DFT results

According to HSE06, Ag2In2SeS3 [C2] (+1% biaxial strain in the (001) plane) has an atomic volume of 26 Å^3/atom.
According to PBEsol, RuAl2 [I4/mmm, tetragonal] (+1.5% uniaxial strain along [001]) has an atomic volume of 14 Å^3/atom.
At the LDA level, Rb4HCl3 [Cmmm, orthorhombic] (at 4 GPa) shows an atomic volume of 27 Å^3/atom.
According to GAM, Hg2Cd4SeTe5 [P3m1] has an atomic volume of 38 Å^3/atom.
At the PBEsol level, CaCuF6 [R-3, rhombohedral] (-1.6% biaxial strain in the (0001) plane) shows an atomic volume of 13 Å^3/atom.
According to PBEsol, HfSnO4 [I41/amd, tetragonal] has an atomic volume of 13 Å^3/atom.
At the r2SCAN level, Na2TaBiO6 [R3, rhombohedral] (at 8 GPa) shows an atomic volume of 12 Å^3/atom.
At the PBEsol level, Pb2Nb2O7 [Cmc21, orthorhombic] shows an atomic volume of 14 Å^3/atom.
At the rVV10 level, ordered CdS0.5Te0.5 [Pmn21, orthorhombic] shows an atomic volume of 31 Å^3/atom.
At the GAM level, CrAgSe4 [P2/m] shows an atomic volume of 25 Å^3/atom.
According to r2SCAN, Sb2CrO2Te3 [I4/mmm, tetragonal] has an atomic volume of 21 Å^3/atom.
According to r2SCAN+D3(BJ), rhombohedral Se [R-3] has an atomic volume of 27 Å^3/atom. In experiments on it, the volume is 27.51 Å³/atom (diffraction).
At the LDA level, MgScGe2 [P4/mmm, tetragonal] shows an atomic volume of 17 Å^3/atom.
According to SCAN+rVV10, Ag2B [P-3m1, trigonal] has an atomic volume of 14 Å^3/atom.
According to LDA, orthorhombic ruthenium diboride has an atomic volume of 9 Å^3/atom. Measurements on it find a volume of 8.97 Å³/atom (diffraction).
At the r2SCAN level, Sc3Rh2Ag [P4/mmm, tetragonal] shows an atomic volume of 18 Å^3/atom.
According to PBEsol, BaInGeH [P3m1, trigonal] has an atomic volume of 23 Å^3/atom.
According to r2SCAN, rock-salt HfC [Fm-3m] has an atomic volume of 12 Å^3/atom.
At the MS2 level, LiTaRuGe [F-43m, cubic] shows an atomic volume of 14 Å^3/atom.
According to PBEsol, Au2HgSnTe4 [I-42m] has an atomic volume of 33 Å^3/atom.
According to r2SCAN, ringwoodite (magnesium orthosilicate) (-3% uniaxial strain along [111]) has an atomic volume of 9 Å^3/atom. When unstrained Mg2SiO4 (Fd-3m) is measured, the volume is 9.36 Å³/atom (diffraction).
At the HSE06 level, LaYPt2 [Amm2, orthorhombic] (-0.8% biaxial strain in the (001) plane) shows an atomic volume of 24 Å^3/atom.
At the PET-OMat-S (machine-learned potential) level, CuGaSe2 [P3m1] shows an atomic volume of 23 Å^3/atom. Experiment gives CuGaSe2 (I-42d) a volume of 21.76 Å³/atom (293 K, diffraction).
According to LDA, SnS2 [Ibam] has an atomic volume of 27 Å^3/atom.
At the r2SCAN level, Al3N2P [Imm2] (+1.6% biaxial strain in the (001) plane) shows an atomic volume of 13 Å^3/atom.
According to rVV10, HfSnS4 [Cm, monoclinic] has an atomic volume of 23 Å^3/atom.
At the optB88-vdW level, Sr2ScSbO6 [C2/m] shows an atomic volume of 13 Å^3/atom.
At the PBEsol level, PbAg2SiS3Se [P1, triclinic] shows an atomic volume of 22 Å^3/atom.
At the r2SCAN level, Co4Ni5PtCu2 [I4/mmm] shows an atomic volume of 11 Å^3/atom.
At the HSE06 level, ScInGa2N4 [Cm, monoclinic] shows an atomic volume of 11 Å^3/atom.
According to HSEsol, In3Ga2As4P [Cm, monoclinic] has an atomic volume of 25 Å^3/atom.
According to PBEsol, WMo2Cr [P4/mmm] has an atomic volume of 14 Å^3/atom.